{"compound": "strontium gold phosphide (SrAuP)", "space_group": "P213", "system": "(001)-oriented surface, 9.8 Å slab", "method": "DFT-r2SCAN", "surface energy [J/m²]": 0.8}
{"compound": "lanthanum bismuth telluride (La2BiTe)", "space_group": "I41/amd", "system": "(001)-oriented surface, 9.7 Å slab", "method": "DFT-PBEsol", "remark": "doubtful", "work function [eV]": 3.2}
{"compound": "MoMn2Al", "space_group": "Fm-3m", "system": "(110) surface, 4.1 Å film", "method": "DFT (LDA)", "remark": "doubtful", "net moment [μB per atom]": 1.4}
{"compound": "Ti4In", "space_group": "Immm", "system": "(010) surface, 3.9 Å film", "method": "r2SCAN+SOC", "density of states within about 0.2 eV of the Fermi level [states/eV per atom]": 1.008}
{"compound": "SnGeSi5C", "space_group": "I-4", "method": "DFT-PBEsol", "elastic constant C44 [GPa]": 82.24, "highest zone-centre vibration of the computed cell [cm⁻¹]": 712.1, "energy of mixing from Ge2Si5C and Sn2Si5C in the I-4 structure [meV/atom]": -17.70, "Poisson's ratio (Hill average)": 0.233, "longitudinal speed of sound in a polycrystal [km/s]": 6.966, "transverse speed of sound in a polycrystal [km/s]": 4.108}
{"compound": "hafnium telluride (HfTe3)", "space_group": "P21/m", "system": "W_Hf, substitution level 1/8", "method": "DFT-r2SCAN", "density of states within about 0.4 eV of the Fermi level [states/eV per atom]": 0.281}
{"compound": "copper zinc oxide (Cu2ZnO4)", "space_group": "I41/amd", "system": "Ga_Zn, substitution level 1/4", "method": "AK13", "remark": "not the ground state", "net spin moment of the cell [μB]": 15, "largest spin moment on one atom [μB]": 0.902}
{"compound": "manganese nickel selenide (MnNi3Se4)", "space_group": "P-43m", "method": "PBEsol+DMFT", "computed band gap [eV]": 0.0}
{"compound": "TiO2-II", "method": "vdW-DF-C09", "computed widest gap near the Fermi level [eV]": 2.677, "computed gap between filled and empty levels [eV]": 2.677, "experimental value": "TiO2 (Pbcn): optical gap 3.18 eV (nanostructure, roughly, taken as an indirect gap, at an unstated temperature, by EELS and diffuse reflectance, on a nanocrystalline powder)"}
{"compound": "BaSr intermetallic", "system": "film with its surfaces parallel to the (001) planes, thickness ≈ 10 Å, Cs substituted for the outermost Ba", "method": "DFT-r2SCAN", "computed band gap [eV]": 0.0}
{"compound": "Zr3Ti3Ge2Si(10-10) surface", "space_group": "P-62m", "system": "12.1 Å slab", "method": "DFT-HSE06", "computed band gap [eV]": 0.0}
{"compound": "Ca6GaAl intermetallic", "system": "film with its surfaces parallel to the (100) planes, ~13 Å slab cut parallel to the {110} planes of the tetragonal parent structure", "method": "DFT-PBEsol", "lattice constant a [Å]": 5.242, "lattice constant b [Å]": 18.76, "mean distance to the nearest neighbour [Å]": 3.277, "height between the outermost atoms [Å]": 10.62}
{"compound": "palladium nickel germanide (Pd3NiGe4)", "space_group": "Pm", "system": "Vac_Pd (q = 0) (site 2 of 3), 32 atoms per supercell", "method": "DFT-r2SCAN", "mean outward shift of the defect site's first shell of neighbours [Å]": -0.082, "largest shift of a host atom [Å]": 0.289}
{"compound": "zirconium carbide (Zr2C)", "system": "film with its surfaces parallel to the (001) planes, thickness ≈ 9 Å", "method": "DFT-PBEsol", "work function [eV]": 3.5}
{"compound": "Ca2AlGeAs(010) surface", "space_group": "P21/m", "system": "12.7 Å slab", "method": "DFT-HSE06", "computed smallest direct gap [eV]": 1.008}
{"compound": "Ti2PdSi2", "space_group": "P4/mbm", "system": "neutral Ti vacancy, 30-atom cell", "method": "HSE12s", "density of states within about 0.4 eV of the Fermi level [states/eV per atom]": 0.414}
{"compound": "FeCo7 intermetallic", "space_group": "P-6m2", "method": "EAM (force field)", "bulk modulus [GPa]": 180}
{"compound": "zirconium oxide (ZrO2)", "space_group": "C2/m", "system": "(110)-oriented surface, 9.0 Å slab", "method": "DFT-HSE06", "computed band gap [eV]": 5.8, "experimental value": "bulk ZrO2 (phase not stated): band gap 5.8 eV"}
{"compound": "Zr3Fe2Au intermetallic", "system": "film with its surfaces parallel to the (101) planes, thickness ≈ 9 Å, indices referred to the ordered cell, Co substituted for the outermost Fe", "method": "DFT-HSE06", "computed band gap [eV]": 0.0}
{"compound": "titanium cobalt palladium antimonide (Ti8Co2PdSb4)", "space_group": "C2", "system": "Hf_Ti, substitution level 1/16", "method": "DFT-r2SCAN", "density of states within about 0.4 eV of the Fermi level [states/eV per atom]": 0.846}
{"compound": "CaIrGaSn", "space_group": "Cmc21", "system": "(110) surface, 11.8 Å film", "method": "HSEsol+SOC", "remark": "doubtful: it includes the strain energy of another functional's geometry", "surface energy [J/m²]": 1.3}
{"compound": "VPd2Zn intermetallic", "space_group": "P4/mmm", "system": "(110)-oriented surface, 5.8 Å slab", "method": "r2SCAN+D3(BJ)", "density of states within about 0.2 eV of the Fermi level [states/eV per atom]": 0.838}
{"compound": "FrNbOBr4", "space_group": "C2", "method": "DFT-HSE06", "computed widest gap near the Fermi level [eV]": 2.872, "computed gap between filled and empty levels [eV]": 2.872}
{"compound": "Al3PAsSb(110) surface", "space_group": "C2221", "system": "11.0 Å slab", "method": "DFT-HSE06", "ionization potential [eV]": 4.5}